Computed values

When ScFeGa₅ (space group P4/mmm) is calculated with PET-OMat-S (machine-learned potential) (remark: without LO-TO splitting), the maximum zone-center phonon frequency (no LO-TO splitting) is 284 1/cm.

We ran DFT-HSE06 on MgMo₂O₄ (space group Fd-3m) (at 9 GPa) (remark: without LO-TO splitting) and found that its maximum zone-center phonon frequency (no LO-TO splitting) is 812 1/cm.

When RbCsHg₂As₂ (space group P-3m1) is calculated with DFT-r2SCAN (remark: without LO-TO splitting), the maximum zone-center phonon frequency (no LO-TO splitting) is 142 1/cm.

We ran AM05 on KRuF₆ (space group R-3) (remark: doubtful: it relaxed to a cell whose proportions differ from the given one's by over 8%; without LO-TO splitting) and found that its maximum zone-center phonon frequency (no LO-TO splitting) is 647 1/cm.

When SrTa₂O₆ (space group C2/m) (+3.6% shear strain between [100] and [010]) is calculated with DFT-PBEsol (remark: without LO-TO splitting), the maximum zone-center phonon frequency (no LO-TO splitting) is 843 1/cm.

When Ti₂MoAl₅ (space group I4/mmm) is calculated with PET-OMAD-S (machine-learned potential) (remark: without LO-TO splitting), the maximum zone-center phonon frequency (no LO-TO splitting) is 340 1/cm.

We ran vdW-DF-cx on hcp Fe (space group P6₃/mmc) (+2.25% shear strain between [0001] and [1-100]) (remark: without LO-TO splitting) and found that its maximum zone-center phonon frequency (no LO-TO splitting) is 342 1/cm.

We ran DFT-r2SCAN on AgCu₂PS₄ (space group Pmn2₁) (+1.6% biaxial strain in the (001) plane) (remark: without LO-TO splitting) and found that its maximum zone-center phonon frequency (no LO-TO splitting) is 492 1/cm.

When In2ZrCl6 (space group P-3m1) is calculated with r2SCAN+rVV10 (remark: without LO-TO splitting), the maximum zone-center phonon frequency (no LO-TO splitting) is 333 1/cm.

When Sr₂GeO₄ (space group P2₁/m) (at 4 GPa) is calculated with DFT-PBEsol (remark: without LO-TO splitting), the maximum zone-center phonon frequency (no LO-TO splitting) is 746 1/cm.

We ran PET-OMat-S (machine-learned potential) on Ag₂ZnSnSTe₃ (space group Cm) (remark: without LO-TO splitting) and found that its maximum zone-center phonon frequency (no LO-TO splitting) is 264 1/cm.

When Cu₃AsSe₄ (space group P-43m) (at 0.5 GPa) is calculated with DFT-HSE06 (remark: without LO-TO splitting), the maximum zone-center phonon frequency (no LO-TO splitting) is 251 1/cm.

When TiGeO₄ (space group Cmmm) (at 10 GPa) is calculated with DFT-PBEsol (remark: without LO-TO splitting), the maximum zone-center phonon frequency (no LO-TO splitting) is 849 1/cm.

We ran DFT-r2SCAN on YGe₂NbO₈ (space group I-4m2) (remark: without LO-TO splitting) and found that its maximum zone-center phonon frequency (no LO-TO splitting) is 905 1/cm.

When CuZr₂N (space group R3m) is calculated with DFT-PBEsol (remark: without LO-TO splitting), the maximum zone-center phonon frequency (no LO-TO splitting) is 517 1/cm.

When Pt₄Pd₃Si (space group I4/mmm) (+2.25% shear strain between [110] and [001]) is calculated with PET-OMat-S (machine-learned potential) (remark: without LO-TO splitting), the maximum zone-center phonon frequency (no LO-TO splitting) is 242 1/cm.

We ran vdW-DF-cx on Ir₃Zn (space group Cmmm) (remark: without LO-TO splitting) and found that its maximum zone-center phonon frequency (no LO-TO splitting) is 237 1/cm.

When Cs₃AgMoWO₈ (space group P3m1) (on the lattice of Cs3NaMoWO8) is calculated with PET-OMat-S (machine-learned potential) (remark: without LO-TO splitting), the maximum zone-center phonon frequency (no LO-TO splitting) is 873 1/cm.

We ran HISS on MgZr₂Rh (space group P4mm) (at 1.5 GPa) (remark: without LO-TO splitting) and found that its maximum zone-center phonon frequency (no LO-TO splitting) is 299 1/cm.

We ran rVV10 on MoSbBi (space group I4/mmm) (remark: without LO-TO splitting) and found that its maximum zone-center phonon frequency (no LO-TO splitting) is 229 1/cm.

In the lab, unstrained CaF2 (fluorite, Fm-3m) shows a highest zone-centre phonon of 323 cm⁻¹ (single crystal, 300 K, Raman spectroscopy). We ran DFT-r2SCAN on CaF₂ (space group Fm-3m) (-1.5% uniaxial strain along [111]) (remark: without LO-TO splitting) and found that its maximum zone-center phonon frequency (no LO-TO splitting) is 337 1/cm.

When Sc₃FeRh₂ (space group P4/mmm) is calculated with DFT-r2SCAN (remark: doubtful; without LO-TO splitting), the maximum zone-center phonon frequency (no LO-TO splitting) is 306 1/cm.

When Ta₃Ti₃CN₂ (space group P3m1) is calculated with PET-OMAD-S (machine-learned potential) (remark: without LO-TO splitting), the maximum zone-center phonon frequency (no LO-TO splitting) is 649 1/cm.

When LaAuGa6 (space group P4/mmm) (at 10 GPa) is calculated with PET-OMAD-S (machine-learned potential) (remark: without LO-TO splitting), the maximum zone-center phonon frequency (no LO-TO splitting) is 298 1/cm.